DFT results

## rhombohedral Sb (R-3m, no. 166), uniaxially strained by +2% along [11-20]
PBE results
lowest optical-branch frequency at the BZ center (negative for an imaginary mode): 97.43 cm-1

## HfZrSi2O8 (I-4m2, no. 119), ε_biax = -4.5% in the (110) plane
PBEsol results
out-of-plane strain ε_⊥ for the (110) orientation: 5.471 %

## RuCu4Al7 (Pmmm, no. 47)
MACE-MPA-0 (machine-learned potential) results
lowest optical-branch frequency at the BZ center (negative for an imaginary mode): -80.23 cm-1

## orthorhombic tridymite (SiO2) (C222_1, no. 20)
PBE+D3 results
effective mass of electrons: 0.56 m_0
lab value: SiO2 (amorphous): electron mass 0.5 m_e (film, tunnelling effective mass, thermally grown thin oxide, Fowler-Nordheim tunnelling)

## trigonal BaSi2 (P-3m1)
PBE results
enthalpy of formation: -0.4 eV atom⁻¹
lab value: BaSi2 (Pnma): formation enthalpy -36.6 kcal/mol (298 K)

## B4N3P (Cm), +1.5% biaxial strain in the (001) plane
r²SCAN results
effective mass of electrons: 0.44 m_0

## In5GaSe6, isolated sheet
PBE results
remark: doubtful
conduction band minimum below the vacuum level: 4.5 eV

## fluorite-type CoSi2 (Fm-3m, no. 225), (110) in-plane biaxial strain of -2.25%, no out-of-plane cell relaxation
PBE results
density of states within about 0.2 eV of the Fermi energy: 0.324 states/eV per atom
Fermi velocity averaged over the Fermi surface: 7.685 10⁵ m/s

## CsCl-type SiRu (Pm-3m, no. 221)
r2SCAN+SOC results
atomic volume: 12 Å3/atom

## RuCoNi2Al5 (Pmm2, no. 25), pressurized to 8 GPa
PBEsol results
atomic volume: 14 Å3/atom

## TiWIr3Ni3 (Pmm2, no. 25)
LDA results
density of states within about 0.2 eV of the Fermi energy: 0.585 states/eV per atom

## ZnFeC2O6 (R-3, no. 148)
r2SCAN+rVV10 results
max. atomic spin moment m_s: 3.471 μB

## Bi2SeTe2, isolated sheet
HSE06 results
calculated direct gap E_g,dir: 1.841 eV

## InGaS3 (C2/m)
WC results
calculated direct gap E_g,dir: 0.247 eV
lab value: InGaS3 (P61): band gap 2.73 eV (imaging spectroscopic ellipsometry)

## K2BiSbF12 (Cmmm, no. 65), uniaxially strained by +3% along [100]
PBEsol results
unit-cell edge length a: 7.699 Å
unit-cell edge length b: 7.514 Å
c: 9.835 Å
density ρ: 3.718 g/cm³
mean NN distance: 2.040 Å
minimum first-shell distance around K: 2.590 Å

## SnGeN2 (Ima2, no. 46), ε_biax = +3% in the (010) plane
PET-OMat-S (machine-learned potential) results
strain energy per atom: 16.84 meV/atom
mean in-plane stress (negative in compression): 6.010 GPa

## HfTiMoS6, isolated sheet
r²SCAN results
density of states within about 0.2 eV of the Fermi energy: 0.287 states/eV per atom
electron spin polarization in an energy window around E_F: 74.38 %
max. atomic spin moment m_s: 1.440 μB

## Ba3NAs (Pm-3m)
PBEsol results
remark: without LO-TO splitting
highest optical phonon frequency at Γ: 118 cm-1

## S (Pnnm, no. 58)
rev-vdW-DF2 results
ΔE (vs. R-3 phase): -18.18 meV/atom

## HgZnTe2 (P3m1, no. 156)
PET-MAD-S 1.6 (machine-learned potential) results
remark: without LO-TO splitting
highest optical phonon frequency at Γ: 173 cm-1

## SrIBr (P4/nmm, no. 129), pressurized to 1.5 GPa
HSE06+D3(BJ) results
calculated direct gap E_g,dir: 4.132 eV
lab value: SrIBr (Pnma) at ambient pressure: optical gap 5.7 eV (78 K)

## SnGe2 (P3m1, no. 156)
GFN1-xTB (tight binding) results
atomic volume: 27 Å3/atom

## BaSr2Ti3O9 (P-3m1, no. 164), ε_biax = +1% in the (0001) plane
PBE results
effective mass of electrons: 0.59 m_0

## In2TeSe (R3m, no. 160)
CHGNet 0.3.0+D3(BJ) (machine-learned potential) results
remark: doubtful: it relaxed to a cell whose proportions differ from the given one's by over 8%
atomic volume: 32 Å3/atom